DFT results

crystal; symmetry; case; method; calculated band gap [eV]; expt.
Zr2CoSi2; Immm, #71; in the Zr2PdSi2 lattice; r²SCAN; 0.00; -
Ba2CaSeO6; Fm-3m, #225; -; r2SCAN+rVV10; 3.13; -
CdP2; I4122; -; SCAN; 0.92; CdP2 (P43212): band gap = 2.02 eV (single crystal, 293 K)
BiSbO3; Pna2_1, #33; uniaxially strained by -3% along [100]; HSE; 3.46; -
Ba2BN2H; R-3m; -; M06-SX; 3.77; -
RbZn4P2As; P4/mmm, #123; -; MS1; 0.28; -
InGaAl2P4; P-42m, #111; -; HSE; 2.34; -
In3Al2GaP5Bi; Cm, #8; -; optB86b-vdW; 0.00; -